DFT results

ScTaGe4 in F222, -0.8% uniaxial strain along [100] by DFT (LDA) → electronic DOS in a window of about ±0.2 eV centered on the Fermi energy 0.355 states/eV per atom
Co3NiSi8 in Pmmm, orthorhombic, +4.5% uniaxial strain along [100], other dimensions held by GFN1-xTB (tight binding) → strain-induced change in total energy 17.47 meV per atom, longitudinal stress in uniaxial tension (+) or compression (−) 8.195 GPa
BrNaO3 in P2_13, cubic, on the lattice of NaO3Cl by DFT-PBEsol → mean nearest-neighbour (NN) spacing 1.815 angstrom, avg. NN distance at the Br site (3 neighbors) 1.680 angstrom
Li2HOCl in Pnma, +1.2% biaxial strain in the (001) plane by DFT-PBEsol → mean atomic volume 15 Å³ per atom
O12Re3W in Pmm2, orthorhombic by rev-vdW-DF2 → enthalpy of formation -1.7 eV/atom
Pd2Si2Th in I4/mmm, tetragonal by SevenNet-l3i5 (machine-learned potential) → lowest zone-center optical phonon frequency (negative if imaginary) 92.37 cm-1
HfO8TiZr2 in Amm2, orthorhombic, at 16 GPa by DFT-PBE → longest Zr–X distance (X = first-shell neighbor) 2.056 angstrom, volumetric change -7.878 %
hexagonal La2O3 in P-3m1, trigonal, at 3 GPa by DFT (LDA) → mean atomic volume 15 Å³ per atom [expt.: La2O3 (Ia-3) at ambient pressure: volume 18.62 Å³/atom (diffraction)]